crystal & symmetry & case & experimental value & functional & remark & volume [Å³/atom] \\
\hline
InGaAlN$_3$ & Cm, no. 8 & biaxially strained by -1.5% in the (001) plane & - & PET-OMat-S+D3(BJ) (machine-learned potential) & - & 12.2 \\
ordered Cd$_{0.5}$Zn$_{0.5}$O & R3m, no. 160 & biaxially strained by -1% in the (0001) plane & - & GGA-PBE & - & 14.4 \\
chalcopyrite-type LiPN$_2$ & - & - & volume = 9.31 Å³/atom (diffraction) & PET-MAD-S 1.6 (machine-learned potential) & - & 9.3 \\
MnTe & P6$_3$/mmc, no. 194 & - & MnTe (Fm-3m): volume = 26.73 Å³/atom (diffraction) & GGA-PBEsol & - & 22.1 \\
Cd3HgSe4 & P3m1 & - & - & Stillinger-Weber (force field) & - & 27.8 \\
GeSi13 & R3m & -1% biaxial strain in the (0001) plane & - & Tersoff (force field) & - & 19.9 \\
CuInC2O6 & R-3 & at 3 GPa & - & PBE+U & - & 10.7 \\
B3 MgO & - & - & MgO (Fm-3m): volume = 9.34 Å³/atom (diffraction) & r²SCAN & - & 11.9 \\
zinc-blende HgS & - & - & volume = 25.05 Å³/atom (diffraction) & r²SCAN & doubtful & 26.3 \\
ReSSe & R3m, no. 160 & - & - & PBE+D3(BJ) & - & 18.0 \\
Ag$_4$AsF & R$\bar{3}$m, no. 166 & at p = 10 GPa & - & GGA-PBEsol & - & 15.3 \\
Gd$_2$LaCo$_2$ & R$\bar{3}$, no. 148 & - & - & PBE+U & - & 23.3 \\
ordered GaSe$_{0.5}$S$_{0.5}$ & Pmn2$_1$, no. 31 & - & - & GGA-PBE & - & 25.4 \\
TaMoN$_2$ & P$\bar{6}$m2, no. 187 & - & - & GGA-PBE & - & 10.5 \\
Sc$_2$RuFeO$_6$ & Pmm2, no. 25 & - & - & GGA-PBEsol & - & 12.1 \\
CsCl-type RhAl & - & at p = 5 GPa & - & GGA-PBE & - & 13.2 \\